DFT results

rock-salt BaTe (2 GPa) was studied in r²SCAN, where its harmonic mean of the directional hole effective masses equals 0.405 mₑ. Within r²SCAN, ε-TaN in P-62m, No. 189 (-1.6% (0001) biaxial strain) (remark: without LO-TO splitting) is found to have a highest phonon wavenumber at q = 0 (without LO–TO splitting) of 736 1/cm. Within HLE16, Bi2MgO6 in C2/m, No. 12 (remark: doubtful) is found to have a harmonic mean of the directional hole effective masses of 5.848 mₑ. Within PBEsol, Cu2Pt3Ge in Cmmm, No. 65 (same cell size and shape as Ni3Cu2Ge) is found to have a near-Fermi-level density of states (DOS, window half-width ≈ 0.2 eV) of 0.253 states/eV per atom. Al2Se2S in Cm, No. 8 was studied in r2SCAN+D3(BJ) (remark: doubtful), where its harmonic mean of the directional hole effective masses equals 1.178 mₑ. PtNiMnSc in F-43m, No. 216 (same cell size and shape as ScMnRhPt) was studied in WC, where its total magnetic moment per atom equals 1.12 μB per atom. Within r²SCAN, CsHO in Cmc2_1, No. 36 is found to have an ε(0) of 11.7. InMg9Si2 in P4/mmm, No. 123 was studied in SG4, where its near-Fermi-level density of states (DOS, window half-width ≈ 0.4 eV) equals 0.366 states/eV per atom. TaScO4 in I-4m2, No. 119 was studied in RPA@r2SCAN, where its formation enthalpy equals -3.39 eV atom⁻¹. Within PET-OMat-S (machine-learned potential), AlNi4Rh2Ge5 in I4/mmm, No. 139 is found to have a cell volume per atom of 13.3 Å3/atom. When ZrSrO3 (Pnma) is measured, the volume is 13.79 Å³/atom (diffraction). Within rigid-ion Morse (force field), ZrSrO3 in R-3c, No. 167 is found to have a cell volume per atom of 14.1 Å3/atom. 10H-ZnS (-2.4% (0001) biaxial strain) was studied in Stillinger-Weber (force field), where its strain energy equals 10.07 meV per atom and its average in-plane normal stress (+ tensile, − compressive) equals -4.049 GPa.